Computed values

PBEsol predicts that PtCaAs (P$\bar{6}$m2) has a computed electronic band gap of 0.00 eV. As measured, PtCaAs (I41md) has a band gap of 0 eV (a metal, no gap).
LDA predicts that Sr2HgI4 (R-3m) has an E$_{f}$ of -1.73 eV atom⁻¹.
HSE06 gives AlGa$_{3}$P$_{3}$N (Pmm2) (remark: without LO-TO splitting) a highest phonon wavenumber at q = 0 (without LO–TO splitting) of 546 1/cm.
vdW-DF3-opt2 predicts that cubic Al$_{3}$Ti has a lowest ω$_{opt}$(Γ) (< 0 if imaginary) of 254.4 1/cm.
rVV10 gives Bi$_{2}$Sb$_{2}$S$_{3}$Te$_{3}$ (R$\bar{3}$m) (shear strain of +2.25% between the [1$\bar{1}$00] and [0001] directions) (remark: without LO-TO splitting) a highest phonon wavenumber at q = 0 (without LO–TO splitting) of 227 1/cm.
LDA predicts that PbNi$_{2}$Ta (Fm$\bar{3}$m) has a cell volume per atom of 14.5 A^3/atom.
HSEsol gives Ca$_{2}$LiNaAsP (Pm) a computed electronic band gap of 2.32 eV.
HSE06 predicts that Pb$_{6}$SSe$_{4}$Te (P3m1) (remark: doubtful) has an effective mass of electrons of 0.16 m₀.
MACE-MPA-0+D3(BJ) (machine-learned potential) gives AsF$_{4}$ (P1) (at 6 GPa) (remark: without LO-TO splitting) a highest phonon wavenumber at q = 0 (without LO–TO splitting) of 731 1/cm.
HSE06 predicts that NaHS (I4/m) (biaxially strained by -1.2% in the (001) plane) has a computed electronic band gap of 3.91 eV.
PBEsol+U+SOC predicts that IrDySi$_{3}$ (I4mm) has a DOS within ~0.2 eV of E$_{F}$ of 0.402 states/eV per atom, a max. atomic spin moment m$_{s}$ of 4.827 Bohr magnetons and a maximum absolute local orbital moment of 1.290 Bohr magnetons. As measured, it has an ordered moment of 8.7 μB (for Dy, average moment, incommensurate modulated structure, 161Dy Mossbauer).
r2SCAN predicts that KMg2InSe2S2 (Fmm2) has a mean electronic dielectric constant ε$_{∞}$ of 4.339 and a directionally averaged long-wavelength refractive index of 2.083.
HSE06 predicts that Zn$_{2}$Mg$_{3}$Se$_{2}$Te$_{3}$ (R3m) (biaxially strained by +1% in the (10$\bar{1}$0) plane) has a computed electronic band gap of 1.79 eV.
AM05 predicts that Pb$_{2}$SrTe$_{3}$ (P$\bar{3}$m1) has an effective mass of electrons of 0.18 m₀.
mBJ predicts that PbCaF$_{6}$ (R$\bar{3}$) has an effective mass of electrons of 2.15 m₀.
HISS gives fluorite-type LaH$_{2}$ (Fm$\bar{3}$m) ((110) in-plane biaxial strain of +3%, no out-of-plane cell relaxation) a computed electronic band gap of 0.00 eV. In the lab, unstrained LaH2 (Fm-3m) shows a band gap of 0 eV (a metal, no gap).
HSE06 predicts that Al$_{2}$MoW$_{5}$ (P$\bar{4}$m2) has a computed electronic band gap of 0.00 eV.
r2SCAN gives zinc-blende HgSe (uniaxial [111] strain of -0.5%) a cell volume per atom of 29.5 A^3/atom. As measured, unstrained HgSe (F-43m) has a volume of 27.98 Å³/atom (diffraction).
r2SCAN predicts that Al$_{2}$Ni$_{3}$PdZr$_{2}$ (P3m1) has a DOS within ~0.2 eV of E$_{F}$ of 0.635 states/eV per atom.
HSE06 gives Y2NBi (P4/nmm) (+2% biaxial strain in the (110) plane) a cell volume per atom of 24.1 A^3/atom.
SevenNet-l3i5 (machine-learned potential) gives Co$_{2}$TaB$_{2}$ (I4/mmm) (biaxially strained by -0.75% in the (110) plane) a lowest ω$_{opt}$(Γ) (< 0 if imaginary) of 144.9 1/cm.
r2SCAN predicts that AlGa$_{3}$PAs$_{3}$ (Pmm2) (biaxially strained by +0.5% in the (001) plane) has a static dielectric constant of 12.2.
PBEsol predicts that Al$_{5}$P$_{2}$AsSb$_{2}$ (I$\bar{4}$m2) has a θ$_{D}$ from the mean sound velocity of 365.2 K.
HSE06 predicts that Zr$_{3}$S$_{4}$Te$_{2}$ (P$\bar{3}$m1) (at 3 GPa) has a DOS within ~0.2 eV of E$_{F}$ of 0.159 states/eV per atom.
PBEsol predicts that TiWNbO$_{9}$ (P3m1) (remark: doubtful: the cell isn't fully relaxed) has a cell volume per atom of 14.3 A^3/atom.
WC gives PbSr$_{2}$ (Fm$\bar{3}$m) an E$_{f}$ of -0.55 eV atom⁻¹.
r2SCAN+D3(BJ) predicts that 1T-HfSe$_{2}$ (P$\bar{3}$m1) ([1$\bar{1}$00] axis strained by +1.6%, remaining dimensions unchanged) has a strain energy of 2.480 meV per atom and a uniaxial tensile stress (negative in compression) of 1.950 GPa.
optPBE-vdW gives Ta$_{2}$ZrC (Cmmm) (remark: without LO-TO splitting) a highest phonon wavenumber at q = 0 (without LO–TO splitting) of 717 1/cm.
PBEsol predicts that AgPdPtSi (P4mm) (remark: without LO-TO splitting) has a highest phonon wavenumber at q = 0 (without LO–TO splitting) of 339 1/cm.
PET-OMat-S (machine-learned potential) predicts that Mo$_{2}$TiNb$_{2}$ (I4/mmm) has a bulk modulus B of 178 GPa.
r2SCAN gives AlGaNAs (P222$_{1}$) (biaxially strained by +1% in the (010) plane) a strain energy of 1.551 meV per atom and a mean in-plane stress σ$_{∥}$ (positive = tensile) of 1.590 GPa.
sX-LDA gives NaCl-type SrO (shear strain of +2.4% between the [001] and [110] directions) a computed lowest direct bandgap of 4.469 eV, a strain energy of 2.091 meV per atom and a shear stress τ of 1.436 GPa. In the lab, SrO (Fm-3m) shows a smallest direct gap of 5.79 eV (at X, at an unstated temperature, by optical measurements, on a single crystal).